Formula; Symmetry; Case; Theory; Remark; Average volume per atom [Å^3/atom]; observed
Mg2Ge2PAs3; C2; -; vdW-DF-cx; -; 24.7; -
WIr3O8; R-3; -; PBEsol; -; 9.7; -
Ga5P2As2Sb; Imm2; -; r²SCAN; -; 22.8; -
AlB2-type ZrB2; -; (10-10) plane strained biaxially by -1%; r²SCAN; -; 10.1; unstrained ZrB2 (P6/mmm): volume = 10.18 Å³/atom (diffraction)
2H-MoTe2; -; under uniaxial strain of -1% in the [11-20] direction; r²SCAN+rVV10; -; 25.6; unstrained MoTe2 (P63/mmc): volume = 24.96 Å³/atom (diffraction)
Te; P3121; pressure: 1.5 GPa; LDA; -; 30.1; Te (P3121) at ambient pressure: volume = 33.99 Å³/atom (diffraction)
Ti2Ru3Al; P4/mmm; (001) plane strained biaxially by +2.4%; PBEsol; -; 14.3; -
AuNO2F6; P2/m; -; PBEsol+D3(BJ); -; 12.6; -
TiPtAl; P63/mmc; -; SevenNet-0 (machine-learned potential); -; 15.5; -
Y3Sc3AuSi2; P-62m; -; vdW-DF3-opt2; -; 22.6; -
La2Ge2Se; R-3m; pressure: 2 GPa; LDA; -; 23.9; -
GaAsSSe3; P1; -; AM05; -; 27.1; -
SrCaMgPSb; Cmc21; -; OFR2; -; 27.9; -
VAu4; C2/m; -; PBEsol; -; 16.4; -
3R-NbS2; -; -; HSE06+D3(BJ); -; 18.1; -
SrMg2H6; P-31m; (11-20) plane strained biaxially by -2.25%; PET-MAD-S 1.6 (machine-learned potential); -; 12.6; -
TiHfTaGe6; P2; pressure: 4.5 GPa; r²SCAN; -; 15.9; -
Ba3SrSbBr5; Imm2; -; r²SCAN; doubtful: two programs disagree under PBEsol; 40.7; -
NaBO2; Cmc21; under uniaxial strain of +1.5% in the [010] direction; PBEsol; -; 13.1; unstrained NaBO2 (R-3c): volume = 11.08 Å³/atom (diffraction)
Pb2Ti3O8; C2/m; -; HSE06; -; 14.2; -
BaPdAlSi2; I-4m2; -; r²SCAN+rVV10; -; 19.9; -
Sc2Se3; Pnma; +4.5% biaxial strain in the (001) plane; PBEsol; -; 21.3; -
CdZn3Te4; P-4m2; -; r²SCAN; -; 30.1; -
NaAgF6; R-3m; pressure: 1.5 GPa; PET-OMat-S (machine-learned potential); -; 13.5; -